First-principles data

Compound, Space group, System, measured, Method, Result
Fe2PtPd3Ni2, Amm2, -, -, GGA-PBEsol, density ρ 11.87 g cm⁻³; mean distance to the closest neighbouring atom 2.573 Å; length of lattice vector a 3.672 Å; lattice parameter b 7.522 Å; cell length c 7.534 Å; mean distance between the platinum site and the 12 closest atoms 2.673 Å
Nd2S3, No. 164, -, "Nd2S3 (orthorhombic, Pnma): density 5.5 g/cm³", GGA-PBEsol, density ρ 5.412 g cm⁻³; mean distance to the closest neighbouring atom 2.766 Å; length of lattice vector a 4.454 Å; cell length c 6.870 Å; average distance from the S site to its first coordination shell 2.861 Å
HfVS4, P-6m2, spins alternating (10-10) planes, -, PBE+D3(BJ), density ρ 5.271 g cm⁻³; mean distance to the closest neighbouring atom 2.450 Å
ordered Cd0.5Zn0.5Te, No. 160, -, -, GGA-PBEsol, density ρ 5.797 g cm⁻³; mean distance to the closest neighbouring atom 2.677 Å; length of lattice vector a 4.432 Å; cell length c 21.87 Å; mean distance between the tellurium site and the 4 closest atoms 2.723 Å
In2NP, P-4m2, -, -, GGA-PBEsol, density ρ 5.694 g cm⁻³; mean distance to the closest neighbouring atom 2.294 Å; length of lattice vector a 3.845 Å; cell length c 5.416 Å; mean distance between the indium site and the 4 closest atoms 2.359 Å
Mn2CoPd, No. 123, -, -, GGA-PBE, density ρ 8.452 g cm⁻³; mean distance to the closest neighbouring atom 2.563 Å; length of lattice vector a 2.979 Å; cell length c 6.094 Å; mean distance between the manganese site and the 13 closest atoms 2.732 Å
ordered Ga0.75In0.25N, No. 215, -, -, GGA-PBEsol, density ρ 6.401 g cm⁻³; mean distance to the closest neighbouring atom 1.984 Å; length of lattice vector a 4.620 Å; mean distance between the indium site and the 4 closest atoms 2.116 Å
SiWO5, No. 51, -, -, GGA-PBEsol, density ρ 6.027 g cm⁻³; mean distance to the closest neighbouring atom 1.818 Å; length of lattice vector a 5.424 Å; lattice parameter b 3.667 Å; cell length c 8.088 Å; mean distance between the silicon site and the 6 closest atoms 1.827 Å
Zr2NbSnTe8, No. 10, -, -, GGA-PBE, "density ρ 6.150 g cm⁻³; mean distance to the closest neighbouring atom 2.862 Å; length of lattice vector a 6.710 Å; lattice parameter b 8.227 Å; cell length c 6.921 Å; ∠(a, c) of the conventional cell 90.98 degrees"
gamma′-Fe3PdN, -, +2.4% biaxial strain in the (001) plane, -, GGA-PBE, density ρ 8.089 g cm⁻³; mean distance to the closest neighbouring atom 2.095 Å; d_min(N–first shell) 1.893 Å; maximum first-shell bond length around nitrogen 1.975 Å; lattice strain Δd/d0 of the (001) planes -1.847 %
ZnPtF6, R-3, -, "density 6.31 g/cm³ (LiSbF6 type, powder), a = 4.98, c = 13.82 Å (diffraction)", GGA-PBE, density ρ 5.831 g cm⁻³; mean distance to the closest neighbouring atom 1.978 Å; length of lattice vector a 5.163 Å; cell length c 13.86 Å; mean distance between the zinc site and the 6 closest atoms 2.055 Å
AgCuPdSn, No. 216, -, -, GGA-PBEsol, density ρ 10.35 g cm⁻³; mean distance to the closest neighbouring atom 2.744 Å; length of lattice vector a 6.336 Å; mean distance between the palladium site and the 8 closest atoms 2.744 Å
Sb3AsS3, R3m, -, -, GGA-PBEsol, density ρ 4.594 g cm⁻³; mean distance to the closest neighbouring atom 2.335 Å; length of lattice vector a 10.23 Å; cell length c 6.418 Å; mean distance between the antimony site and the 3 closest atoms 2.750 Å
RbGaF4, I-4m2, -, -, DFT-LDA, density ρ 4.053 g cm⁻³; mean distance to the closest neighbouring atom 1.941 Å; length of lattice vector a 7.375 Å; cell length c 3.483 Å; mean distance between the rubidium site and the 8 closest atoms 2.768 Å
NaLiCu2Te2, P-3m1, -, -, GGA-PBE, density ρ 5.307 g cm⁻³; mean distance to the closest neighbouring atom 2.772 Å; length of lattice vector a 4.376 Å; cell length c 7.777 Å; mean distance between the copper site and the 3 closest atoms 2.664 Å
BP, No. 42, -, BP (F-43m): density 2.9 g/cm³, PBE+D3(BJ), density ρ 2.181 g cm⁻³; mean distance to the closest neighbouring atom 1.845 Å; length of lattice vector a 3.203 Å; lattice parameter b 7.182 Å; cell length c 5.531 Å; minimum distance from B to any other atom 1.845 Å
ordered Si0.875Ge0.125, No. 215, -1.2% biaxial strain in the (001) plane, -, r²SCAN, density ρ 2.782 g cm⁻³; mean distance to the closest neighbouring atom 2.350 Å; d_min(Ge–first shell) 2.378 Å; maximum first-shell bond length around germanium 2.378 Å; lattice strain Δd/d0 of the (001) planes 0.870 %
TiNb7N8, P2/m, -, -, GGA-PBEsol, "density ρ 8.123 g cm⁻³; mean distance to the closest neighbouring atom 2.147 Å; length of lattice vector a 5.336 Å; lattice parameter b 3.072 Å; cell length c 10.25 Å; ∠(a, c) of the conventional cell 99.81 degrees"
ScCu2AlO4, No. 164, -, -, GGA-PBEsol, density ρ 4.841 g cm⁻³; mean distance to the closest neighbouring atom 1.878 Å; length of lattice vector a 3.028 Å; cell length c 11.36 Å; mean distance between the aluminum site and the 6 closest atoms 1.973 Å
bcc Ru, -, -, "Ru (hcp, P63/mmc): density 12.41 g/cm³ (298 K, uncertain)", GGA-PBE, density ρ 11.80 g cm⁻³; mean distance to the closest neighbouring atom 2.643 Å; length of lattice vector a 3.052 Å; mean distance between the ruthenium site and the 8 closest atoms 2.643 Å
cotunnite-type BaH2, -, -, "density 4.21 g/cm³ (273 K, printed as specific gravity), a = 6.782, b = 4.16, c = 7.843 Å (orthorhombic cotunnite-type, 298 K, Pnma setting, neutron powder diffraction, on the paper's own axes)", GGA-PBEsol, density ρ 4.398 g cm⁻³; mean distance to the closest neighbouring atom 2.627 Å; length of lattice vector a 6.641 Å; lattice parameter b 4.112 Å; cell length c 7.707 Å; mean distance between the barium site and the 9 closest atoms 2.740 Å
Cu2SrO2, No. 141, -, "density 5.51 g/cm³ (single crystal, direct density measurement), a = 5.469, c = 9.826 Å (powder)", GGA-PBE, density ρ 5.392 g cm⁻³; mean distance to the closest neighbouring atom 1.985 Å; length of lattice vector a 5.544 Å; cell length c 9.887 Å; mean distance between the strontium site and the 4 closest atoms 2.615 Å
Ga4NPAs2, Pmm2, -, -, PBE+D3(BJ), density ρ 4.975 g cm⁻³; mean distance to the closest neighbouring atom 2.159 Å; length of lattice vector a 3.855 Å; lattice parameter b 5.993 Å; cell length c 6.843 Å; average distance from the Ga site to its first coordination shell 2.177 Å
Fe2HfO4, No. 227, -, -, GGA-PBE, density ρ 6.972 g cm⁻³; mean distance to the closest neighbouring atom 2.027 Å; length of lattice vector a 8.771 Å; mean distance between the hafnium site and the 4 closest atoms 1.979 Å